DFT results

Calculations on ThIrSb in No. 62 with r2SCAN yield a volume per atom of 22.9 A^3/atom. With optB86b-vdW, we obtain for (NO2)BF4 in R3m a volume per atom of 12.7 A^3/atom. Experimentally, (NO2)BF4 (P21/c) has a volume of 12.36 Å³/atom (100 K, diffraction). Calculations on LaIr4Sn3As9 in R3 with r²SCAN+rVV10 yield a volume per atom of 19.7 A^3/atom. With PBEsol, we obtain for LiGeBr3 in No. 148 a volume per atom of 25.9 A^3/atom. With optB86b-vdW, we obtain for Li2BiTa3S6 in No. 12 a volume per atom of 18.6 A^3/atom. Calculations on LaCuTeSe in No. 11 with r2SCAN yield a volume per atom of 27.3 A^3/atom. With r2SCAN, we obtain for RhCuZn2 in No. 139 a volume per atom of 12.9 A^3/atom. With r²SCAN+rVV10, we obtain for ThSi2-type BaGe2 in I41/amd a volume per atom of 27.7 A^3/atom. When BaGe2 (I41/amd) is measured, the volume is 27.93 Å³/atom (diffraction). Calculations on NaLiS in No. 198 with vdW-DF3-opt2 yield a volume per atom of 20.2 A^3/atom. With r²SCAN+rVV10, we obtain for Zn3BeTe4 in No. 160 a volume per atom of 26.7 A^3/atom. With HSE06, we obtain for Ca(SCN)2 in No. 15 a volume per atom of 17.7 A^3/atom. Experimentally, it has a volume of 17.37 Å³/atom (diffraction). Calculations on Sr2SnS4 in No. 40 with r²SCAN+rVV10 yield a volume per atom of 26.7 A^3/atom. In the lab, it shows a volume of 26.61 Å³/atom (diffraction). Calculations on Zr2Te4O11Cl2 in No. 2 with r²SCAN+rVV10 yield a volume per atom of 16.8 A^3/atom. Measurements on it find a volume of 16.95 Å³/atom (100 K, diffraction). Calculations on Li3SbO4 in C2/m with r2SCAN yield a volume per atom of 9.3 A^3/atom. In the lab, Li3SbO4 (P2/c) shows a volume of 9.49 Å³/atom (293 K, diffraction). With r2SCAN, we obtain for Bi2O3 in No. 155 a volume per atom of 18.8 A^3/atom. As measured, Bi2O3 (P-421c) has a volume of 16.91 Å³/atom (diffraction). Calculations on AcPd2Cd2 in I4/mmm with r2SCAN yield a volume per atom of 22.9 A^3/atom. Calculations on NaLi2SF in No. 123 with HSE06+D3 yield a volume per atom of 12.5 A^3/atom. Calculations on Ba2Cd2SbAs2 in No. 12 with r²SCAN+rVV10 yield a volume per atom of 30.4 A^3/atom. With r2SCAN, we obtain for Li2SrMg5P2 in No. 129 a volume per atom of 21.2 A^3/atom. With r²SCAN+rVV10, we obtain for RbYI3 in No. 194 a volume per atom of 41.7 A^3/atom. Calculations on YSbSe in No. 129 with r²SCAN+rVV10 yield a volume per atom of 25.1 A^3/atom. Calculations on ThTe in No. 194 with r²SCAN+rVV10 yield a volume per atom of 31.2 A^3/atom. Experimentally, ThTe (Pm-3m) has a volume of 27.96 Å³/atom (diffraction). With r2SCAN, we obtain for BaPdH2 in No. 131 a volume per atom of 15.5 A^3/atom. Calculations on SrPd9Bi2P3 in P63/mmc with r2SCAN yield a volume per atom of 19.3 A^3/atom. With HSE06+D3, we obtain for Na2(NH2)Br in Cmm2 a volume per atom of 14.6 A^3/atom. Calculations on Cs3Ge3BrCl8 in No. 31 with r²SCAN+rVV10 yield a volume per atom of 31.2 A^3/atom. Calculations on Lu8Te in No. 189 with r²SCAN+rVV10 yield a volume per atom of 27.9 A^3/atom. As measured, it has a volume of 28.74 Å³/atom (diffraction). With r2SCAN, we obtain for RbNa(IO3)2 in No. 146 a volume per atom of 17.7 A^3/atom. With r²SCAN+rVV10, we obtain for Mg2PI in R-3m a volume per atom of 24.9 A^3/atom. With PBEsol, we obtain for ZrPtP in No. 187 a volume per atom of 16.6 A^3/atom. With PBEsol, we obtain for BaGaSn in P63/mmc a volume per atom of 30.6 A^3/atom. Calculations on Al3AsSe3 in No. 38 with r²SCAN+rVV10 yield a volume per atom of 24.1 A^3/atom.